* PdLiAl4 (No. 166), at 7.5 GPa: PET-MAD-S 1.6 (machine-learned potential) mean atomic volume 16.0 Å³/atom
* WSiC2 (No. 186): PET-OMat-S (machine-learned potential) mean atomic volume 11.7 Å³/atom
* CrNbCN (No. 160): GGA-PBE mean atomic volume 10.1 Å³/atom
* wurtzite zinc selenide, +0.5% uniaxial strain along [0001]: PET-OMAD-S (machine-learned potential) mean atomic volume 22.4 Å³/atom [lab value: unstrained ZnSe (P63mc): volume = 22.39 Å³/atom (diffraction)]
* Cs2InBiBrCl5 (I4mm), -2.25% uniaxial strain along [001]: GGA-PBE mean atomic volume 38.3 Å³/atom
* SnSiO4 (Cmmm): LDA mean atomic volume 9.6 Å³/atom
* Ag4Bi (No. 68), at 0.5 GPa: GGA-PBE mean atomic volume 21.9 Å³/atom
* rutile niobium dioxide: MACE-MPA-0 (machine-learned potential) mean atomic volume 12.2 Å³/atom [lab value: NbO2 (I41/a): volume = 11.69 Å³/atom (diffraction)]
* NbPt3 (No. 221): GGA-PBEsol mean atomic volume 15.4 Å³/atom [lab value: NbPt3 (P21/m): volume = 15.35 Å³/atom (diffraction)]
* ordered Sn0.25Si0.75 (No. 156), -1.6% uniaxial strain along [11-20]: GFN1-xTB (tight binding) mean atomic volume 23.9 Å³/atom
* Cu4In3Sn (No. 25), -1.2% uniaxial strain along [001]: MACE-MPA-0 (machine-learned potential) mean atomic volume 18.3 Å³/atom
* HfNbN2 (Cm), +1% biaxial strain in the (001) plane: GGA-PBEsol mean atomic volume 11.1 Å³/atom
* hafnium silicon selenide (No. 129): r²SCAN mean atomic volume 18.1 Å³/atom [lab value: volume = 18.27 Å³/atom (diffraction)]
* Ga3As2Sb (I-4m2): PBE+D3 mean atomic volume 25.2 Å³/atom
* V4C3N (Pm-3m): GGA-PBEsol mean atomic volume 8.7 Å³/atom
* pyrite-type SnO2 (Pa-3): r²SCAN mean atomic volume 11.0 Å³/atom [lab value: SnO2 (P42/mnm): volume = 11.92 Å³/atom (diffraction)]